Simulation summary

CrNiF6 [R-3]; DFT-r2SCAN; theoretical widest gap in the density of states around E_F 1.616 eV; theoretical E_LUMO − E_HOMO 0.320 eV
Sb2S2Te [R3m]; HSE06+D3(BJ); theoretical widest gap in the density of states around E_F 1.051 eV; theoretical E_LUMO − E_HOMO 1.051 eV
2H-AgAlO2, arsenic atom occupying an aluminum lattice site, As doping level: 5.56%; DFT-r2SCAN; theoretical widest gap in the density of states around E_F 1.013 eV; theoretical E_LUMO − E_HOMO 1.013 eV; vs observed: undoped AgAlO2 (Pna21): band gap = 2.95 eV (powder)
Li4RuH6 [R-3c], neutral ruthenium-on-lithium antisite defect (8-fold site), 44 atoms/cell; DFT-HSE06 (remark: doubtful); theoretical widest gap in the density of states around E_F 1.276 eV